Calculated properties

With HSEsol, we obtain for the (112̄0) facet of B₂AsSb (P3m1) (slab thickness = 7.1 Å) a calculated E_gap of 1.42 eV.
With HSE06@PBE, we obtain for the (112̄0) facet of Al₂CS (P3m1) (slab thickness = 6.9 Å) a calculated E_gap of 2.41 eV.
Calculations on PtPBr (P3m1) with PBE+D3(BJ) (remark: doubtful: the gap is so narrow that the bands may be crossed or inverted) yield a calculated E_gap of 0.02 eV.
With GGA-PBE, we obtain for the (100) facet of Zn₂NCl (Pna2₁) (slab thickness = 9.1 Å) a calculated E_gap of 1.85 eV. When bulk Zn2NCl (Pna21) is measured, the band gap is 3.21 eV.